crystal & space group & case & theory & remark & result & expt. \\
\hline
Pb₂HfTiO₆ & Fm-3m, #225 & - & SevenNet-0 (machine-learned potential) & - & formation enthalpy -2.5 eV atom⁻¹ & - \\
CaFCl & P4/nmm, #129 & - & r2SCAN+D3(BJ) & - & CBM effective mass 0.64 m₀ & - \\
Ti7TaSiC3 & Cm & - & PBEsol & - & electronic DOS in a window of about ±0.4 eV centered on the Fermi energy 0.676 states/eV per atom & - \\
zinc-blende InAs & F-43m & +3% biaxial strain in the (110) plane & PBE & - & mean atomic volume 31 Å^3/atom & unstrained InAs (F-43m): volume 27.79 Å³/atom (diffraction) \\
SnSi2O6 & C2 & +1.6% biaxial strain in the (001) plane, other dimensions held & PBE & - & computed VBM–CBM gap 3.4 eV & - \\
Sr₂SbNbO₆ & P4/mmm, #123 & - & PBE & - & mean atomic volume 15 Å^3/atom & - \\
Hf₂Zr₃C₅ & R-3m, #166 & - & PBE & - & formation enthalpy -1.0 eV atom⁻¹ & - \\
BiSbS₃ & C2/m, #12 & - & LDA & - & formation enthalpy -0.4 eV atom⁻¹ & - \\
CuZr & Cm, #8 & (100) biaxial strain, ε = -2.4% & PBEsol & - & maximum distance from Cu to its first-shell neighbors 3.301 Å; lattice strain Δd/d0 of the (100) planes 3.889 % & - \\
HfZr2GeO8 & I-4 & -0.5% biaxial strain in the (001) plane & MACE-MPA-0 (machine-learned potential) & - & mean atomic volume 11 Å^3/atom & - \\
Ga₂NI & P3m1, #156 & - & rev-vdW-DF2 & doubtful: it includes the strain energy of another functional's geometry & formation enthalpy -0.1 eV atom⁻¹ & - \\
As & Pm-3m & - & r²SCAN & - & electronic DOS in a window of about ±0.2 eV centered on the Fermi energy 0.400 states/eV per atom; average vF 16.36 10⁵ m/s; isotropic shear modulus μ (Hill approximation) 47.84 GPa; VRH-averaged elastic modulus E 122.0 GPa; elastic tensor component C11 193.3 GPa; elastic tensor component C12 39.04 GPa & As (R-3m): Young's modulus 39 GPa \\
FeCoPtNi & Pmmm, #47 & - & optB88-vdW & - & net magnetization 1.4 μ_B/atom & Fe0.25Co0.25Ni0.25Pt0.25 (alloy, Fm-3m): saturation moment per atom 1.464 μB (magnetization isotherm at 50 K) \\
ZrNb₃Si₄ & Pmm2, #25 & - & MACE-MPA-0 (machine-learned potential) & - & mean atomic volume 16 Å^3/atom & - \\
InB₃Al₂N₆ & P3m1, #156 & - & SevenNet-0 (machine-learned potential) & - & formation enthalpy -0.6 eV atom⁻¹ & - \\
GaAl₃N₄ & Pm, #6 & - & GLLB-SC & - & computed direct band gap 5.462 eV & Al0.75Ga0.25N (alloy, wurtzite, P63mc): band gap 5.25 eV (film, 300 K, deep-UV photoluminescence) \\